Benchmark for CaMg2Bi2 (P-3m1)

### Lattice constant a
| source | value | notes |
|---|---|---|
| PBEsol | 4.733 Å | calculated |
| vdW-DF-cx | 4.746 Å | calculated |
| HSE06+D3 | 4.654 Å | calculated |
| HSE06 | 4.754 Å | calculated |
| optB86b-vdW | 4.748 Å | calculated |
| PBE | 4.787 Å | calculated |
| PBE0 | 4.754 Å | calculated |
| HSEsol | 4.719 Å | calculated |
| r2SCAN+rVV10 | 4.735 Å | calculated |
| vdW-DF3-opt2 | 4.746 Å | calculated |
| revPBE | 4.833 Å | calculated |
| LDA | 4.678 Å | calculated |
| r2SCAN | 4.747 Å | calculated |
| BLYP | 4.841 Å | calculated |
| experiment | 4.724 Å | 173 K, diffraction |
| experiment | 4.733 Å | CaAl2Si2 type, trigonal, 300 K, neutron powder diffraction |
| experiment | 4.73 Å | Al2CaSi2 type, X-ray diffraction |

### Bulk modulus
| source | value | notes |
|---|---|---|
| MACE-MPA-0+D3(BJ) (machine-learned potential) | 39.93 GPa | calculated |
| SevenNet-l3i5+D3(BJ) (machine-learned potential) | 39.58 GPa | calculated |
| RPBE | 33.1 GPa | calculated |
| PBE+D3(BJ) | 39.79 GPa | calculated |
| PET-OMAD-S (machine-learned potential) | 35.42 GPa | calculated |
| r2SCAN+rVV10 | 40 GPa | calculated |
| PBEsol | 38.25 GPa | calculated |
| PET-OMat-S (machine-learned potential) | 34.45 GPa | calculated |
| r2SCAN+D4 | 39.88 GPa | calculated |
| SevenNet-l3i5 (machine-learned potential) | 35.36 GPa | calculated |
| LDA | 42.14 GPa | calculated |
| r2SCAN | 39 GPa | calculated |
| PBE | 35.33 GPa | calculated |
| PBEsol+D3(BJ)-ATM | 42.2 GPa | calculated |
| experiment | 37 GPa | synchrotron XRD in a diamond anvil cell |

### Lattice thermal conductivity at 300 K
| source | value | notes |
|---|---|---|
| Boltzmann equation in r2SCAN | 4.75 W/(m K) | calculated |
| Boltzmann equation in the hybrid HSE06, by the Boltzmann equation in HSE06 | 4.42 W/(m K) | calculated |
| Boltzmann equation in PBEsol | 3.93 W/(m K) | calculated |
| Boltzmann equation in r2SCAN+rVV10 | 5.08 W/(m K) | calculated |
| r2SCAN+rVV10 | 5.1 W/(m K) | calculated |
| r2SCAN | 4.766 W/(m K) | calculated |
| PET-OMAD-S (machine-learned potential) | 3.567 W/(m K) | calculated |
| Slack's formula on r2SCAN+rVV10's elastic constants | 7.5 W/(m K) | calculated |
| PBEsol | 3.845 W/(m K) | calculated |
| Boltzmann equation in PET-MAD (on a structure that the potential relaxed and DFT didn't), by the Boltzmann equation in a learned potential | 3.9 W/(m K) | calculated |
| PET-OMAD-S+D3(BJ) (machine-learned potential) | 4.734 W/(m K) | calculated |
| PET-MAD-S 1.6 (machine-learned potential) | 3.844 W/(m K) | calculated |
| PET-OMat-S+D3(BJ) (machine-learned potential) | 3.93 W/(m K) | calculated |
| experiment | 2.91 W/(m K) | thermal conductivity, polycrystal, 295 K, less the electrons' part, measured total less Wiedemann-Franz electronic part |
| experiment | 2.9 W/(m K) | thermal conductivity, polycrystal, 302 K, less the electrons' part |

### Volume
| source | value | notes |
|---|---|---|
| PBE | 30.68 Å³/atom | calculated |
| PBE0 | 30.12 Å³/atom | calculated |
| WC | 29.59 Å³/atom | calculated |
| PW91 | 30.92 Å³/atom | calculated |
| vdW-DF-cx | 29.66 Å³/atom | calculated |
| HSE06 | 30.12 Å³/atom | calculated |
| revTPSS | 29.98 Å³/atom | calculated |
| MS2 | 29.81 Å³/atom | calculated |
| PET-OMat-S+D3(BJ) (machine-learned potential) | 29.3 Å³/atom | calculated |
| PBEsol | 29.48 Å³/atom | calculated |
| LDA | 28.45 Å³/atom | calculated |
| vdW-DF2 | 32.43 Å³/atom | calculated |
| MACE-MPA-0+D3(BJ) (machine-learned potential) | 29.24 Å³/atom | calculated |
| r2SCAN | 30.08 Å³/atom | calculated |
| experiment | 29.76 Å³/atom | diffraction |
| experiment | 29.57 Å³/atom | 173 K, diffraction |

### Density
| source | value | notes |
|---|---|---|
| r2SCANh | 5.61 g/cm³ | calculated |
| r2SCAN+rVV10 | 5.66 g/cm³ | calculated |
| r2SCAN | 5.594 g/cm³ | calculated |
| HSE06 | 5.59 g/cm³ | calculated |
| PBEsol | 5.707 g/cm³ | calculated |
| HSE06+D3 | 5.98 g/cm³ | calculated |
| PBE | 5.487 g/cm³ | calculated |
| experiment | 5.8 g/cm³ | Al2CaSi2 type, direct density measurement |

### Lattice constant c
| source | value | notes |
|---|---|---|
| PBE0 | 7.697 Å | calculated |
| SCAN | 7.646 Å | calculated |
| RPBE | 7.836 Å | calculated |
| rev-vdW-DF2 | 7.643 Å | calculated |
| PBE | 7.721 Å | calculated |
| BEEF-vdW | 7.81 Å | calculated |
| r2SCAN | 7.704 Å | calculated |
| LDA | 7.487 Å | calculated |
| BLYP | 7.882 Å | calculated |
| PBEsol | 7.593 Å | calculated |
| HSE06+D3 | 7.501 Å | calculated |
| LAK | 7.796 Å | calculated |
| HSE06 | 7.694 Å | calculated |
| r2SCAN+rVV10 | 7.652 Å | calculated |
| experiment | 7.651 Å | 173 K, diffraction |
| experiment | 7.678 Å | CaAl2Si2 type, trigonal, 300 K, neutron powder diffraction |